DFT results

As measured, Si (Fd-3m) has a Poisson's ratio of 0.28 (diamond cubic, 300 K, (100) orientation), a Knoop hardness of 1150 kgf/mm² (cubic, 298 K), a longitudinal speed of sound of 8.97 km/s, a transverse speed of sound of 5.84 km/s and a Debye temperature of 645 K (diamond, 300 K). According to r²SCAN, diamond cubic Si [Fd-3m, no. 227] has a Poisson's ratio from the Hill-averaged bulk and shear moduli of 0.215, a Vickers hardness (empirical model) of 10.38 GPa, a longitudinal sound speed in the polycrystalline material of 9.045 km/s, a transverse elastic wave velocity in the polycrystal of 5.447 km/s and a Debye temperature from elastic constants of 659.4 K.
Experiment gives TiC (Fm-3m) a Poisson's ratio of 0.182 (rock salt), a longitudinal speed of sound of 10.09 km/s (ceramic, 96% dense, pulse-echo ultrasonic), a transverse speed of sound of 6.1 km/s (ceramic, 96% dense, pulse-echo ultrasonic) and a Debye temperature of 929 K (300 K). At the GGA-PBE level, rocksalt TiC shows a Poisson's ratio from the Hill-averaged bulk and shear moduli of 0.209, a longitudinal sound speed in the polycrystalline material of 10.06 km/s, a transverse elastic wave velocity in the polycrystal of 6.103 km/s, a Debye temperature from elastic constants of 926.7 K and a Fermi velocity averaged over the Fermi surface of 5.707 10⁵ m/s.
At the GGA-PBE level, CsRbSnCl<sub>6</sub> [F-43m, no. 216] shows a Poisson's ratio from the Hill-averaged bulk and shear moduli of 0.282, a longitudinal sound speed in the polycrystalline material of 2.241 km/s, a transverse elastic wave velocity in the polycrystal of 1.234 km/s and a Debye temperature from elastic constants of 127.7 K.
According to r²SCAN+rVV10, Sr<sub>2</sub>HfPbO<sub>6</sub> [Fm-3m, no. 225] has a Poisson's ratio from the Hill-averaged bulk and shear moduli of 0.276, a longitudinal sound speed in the polycrystalline material of 5.939 km/s, a transverse elastic wave velocity in the polycrystal of 3.303 km/s and a Debye temperature from elastic constants of 450.6 K.
According to GGA-PBEsol, auricupride (Cu<sub>3</sub>Au) (remark: doubtful) has a Poisson's ratio from the Hill-averaged bulk and shear moduli of 0.352 and a longitudinal sound speed in the polycrystalline material of 4.425 km/s.
According to LAK, α′-Ag<sub>3</sub>In has a Poisson's ratio from the Hill-averaged bulk and shear moduli of 0.356, a longitudinal sound speed in the polycrystalline material of 3.183 km/s, a transverse elastic wave velocity in the polycrystal of 1.506 km/s and a Debye temperature from elastic constants of 184.3 K.
According to GGA-PBE, TaSi<sub>3</sub>Ge<sub>4</sub> [P-43m, no. 215] has a Poisson's ratio from the Hill-averaged bulk and shear moduli of 0.338, a longitudinal sound speed in the polycrystalline material of 4.605 km/s, a transverse elastic wave velocity in the polycrystal of 2.278 km/s and a Debye temperature from elastic constants of 266.2 K.
Experimentally, PdTe2 (trigonal CdI2 type, P-3m1) has a Debye temperature of 202 K (single crystal, calorimetric, thermal relaxation calorimetry). According to GGA-PBEsol, PdTe<sub>2</sub> [Pa-3, no. 205] has a Poisson's ratio from the Hill-averaged bulk and shear moduli of 0.354, a longitudinal sound speed in the polycrystalline material of 3.920 km/s, a transverse elastic wave velocity in the polycrystal of 1.863 km/s and a Debye temperature from elastic constants of 217.3 K.